At the PET-OMat-S (machine-learned potential) level, ReRu (P3m1) (-3% biaxial strain in the (0001) plane) shows a mean atomic volume of 13.8 A^3/atom.
According to PBE, rhombohedral NSZr2 (#166) (remark: doubtful: it includes the strain energy of another functional's geometry) has an E_form of -1.58 eV per atom.
According to PBEsol, Fe2NiPtB4 (Pm) has a crystallographic density Dx of 10.10 g cm⁻³, a mean distance to the closest neighbouring atom of 1.971 angstrom, an a of 3.972 angstrom, a lattice parameter b of 3.111 angstrom, a lattice parameter c of 5.439 angstrom and a β (conventional cell) of 91.01 °.
At the LDA level, monoclinic GeO6SiSn (#3) shows a shortest O nearest-neighbour distance of 1.608 angstrom and a d_max from O to its first coordination shell of 1.923 angstrom.
At the r2SCAN level, trigonal N2NbZr (#156) shows a density of electronic states g(E) within roughly 0.4 eV on either side of the Fermi level of 0.389 states/eV per atom.
At the AM05 level, orthorhombic CHfN3Zr3 (#38) (uniaxial strain ε = -2.4% along [001]) shows a density of electronic states g(E) within roughly 0.2 eV on either side of the Fermi level of 0.255 states/eV per atom.
At the PBEsol level, a sheet of HfMoSe4 (on the lattice of VMoSe4) shows a density of electronic states g(E) within roughly 0.2 eV on either side of the Fermi level of 0.528 states/eV per atom.
At the LDA level, hexagonal MoTe4Zr (#187) shows a density of electronic states g(E) within roughly 0.2 eV on either side of the Fermi level of 0.399 states/eV per atom.
At the PBE level, trigonal Cr2P4PdRu (#164) (biaxially strained by +2.4% in the (0001) plane) shows a density of electronic states g(E) within roughly 0.2 eV on either side of the Fermi level of 0.564 states/eV per atom, a strain energy per atom of 9.820 meV/atom and an average of the two in-plane principal stresses (tension taken as positive) of 5.203 GPa.
According to PBE, SnGeSi (Pmm2) (-0.75% uniaxial strain along [001]) has a density of electronic states g(E) within roughly 0.4 eV on either side of the Fermi level of 0.089 states/eV per atom.
At the SevenNet-l3i5 (machine-learned potential) level, trigonal Ni3PtSiTi (#156) shows a mean atomic volume of 12.8 A^3/atom.
At the HSE06@PBE level, orthorhombic KLaO6Zr2 (#25) (at 4 GPa) shows a theoretical electronic band gap of 5.19 eV.
According to r2SCAN, monoclinic O8TaTiV2 (#8) has a net magnetic moment μ of 0.25 Bohr magnetons per atom.
According to PBE+D3(BJ), MoReS4 (P-6m2) (at 2 GPa) has a dilatation ΔV/V of -3.343 %.
At the PET-OMAD-S (machine-learned potential) level, tetragonal AlInN4Sc2 (#123) (uniaxial strain ∥ [001]: -1.5%, transverse dimensions constant) shows a strain energy per atom of 2.717 meV/atom and a σ_uniaxial (tensile > 0) of -5.504 GPa.
At the PBEsol level, monoclinic Cd3MgS2Se2 (#8) shows a me* of 0.12 m0.
According to LDA, Al2NP (Amm2) has a density of electronic states g(E) within roughly 0.4 eV on either side of the Fermi level of 0.051 states/eV per atom.
According to PBEsol, triclinic AgAlCd2Te4 (#1) has a ΔE vs. Pmm2 order of -8.616 meV/atom.
According to r2SCAN, trigonal AlPb6SnZr10 (#162) has an a of 8.879 angstrom, a lattice parameter c of 5.978 angstrom, a crystallographic density Dx of 9.363 g cm⁻³ and a mean distance to the closest neighbouring atom of 2.926 angstrom.
According to PBE, PbFe2SnO6 (R3) has a harmonic mean of the directional hole effective masses of 1.741 m0, a GH of 44.11 GPa, a VRH Young's modulus of 117.5 GPa, an elastic stiffness coefficient c11 of 219.5 GPa and an elastic stiffness coefficient c12 of 103.7 GPa.
According to PBEsol, monoclinic Cu5Ni (#12) (biaxially strained by +2% in the (001) plane) has a mean atomic volume of 11.4 A^3/atom.
According to SevenNet-0+D3(BJ) (machine-learned potential), cubic O4PbZn2 (#227) has a softest optical mode frequency at q = 0 (negative if unstable) of 89.79 cm^-1.
According to PBE+U, monoclinic Eu2InPd2 (#15) has a mean atomic volume of 25.6 A^3/atom.
According to GW (G0W0 from PBE), rhombohedral SSeW (#160) has a theoretical electronic band gap of 1.15 eV. When SSeW (R3m) is measured, the optical gap is 1.77 eV (film, 1 layer, 295 K, micro-photoluminescence peak).
According to GFN1-xTB (tight binding), rhombohedral Ga3O7P (#160) (biaxially strained by +3% in the (0001) plane) has a strain energy per atom of 14.00 meV/atom and an average of the two in-plane principal stresses (tension taken as positive) of 6.141 GPa.
At the r2SCAN level, cubic F6Mn3O6Pd4 (#217) shows a maximum site-projected spin moment of 3.690 Bohr magnetons.
At the PBE level, Cs2NaAuCl6 (I4/mmm) shows a me* of 1.80 m0.
At the LDA level, 1T-Se2Sn (#164) (remark: without LO-TO splitting) shows an ω_max(Γ) of 243 cm^-1.
At the PBEsol level, tetragonal Fe3Pt (#123) (remark: without LO-TO splitting) shows an ω_max(Γ) of 278 cm^-1.
At the PBE level, tetragonal N2NbRu (#123) shows an a of 3.107 angstrom, a lattice parameter c of 4.316 angstrom, a crystallographic density Dx of 8.849 g cm⁻³, a mean distance to the closest neighbouring atom of 2.158 angstrom, a shortest Ru nearest-neighbour distance of 2.158 angstrom and a d_max from Ru to its first coordination shell of 2.197 angstrom.
At the PBE level, PtNi3Si4 (Cmmm) (remark: doubtful: it includes the strain energy of another functional's geometry) shows an E_form of -0.23 eV per atom.
According to HSE06@PBE, trigonal GaInP2 (#156) has a theoretical electronic band gap of 1.50 eV. In the lab, GaInP2 (phase not stated) shows a band gap of 1.8 eV.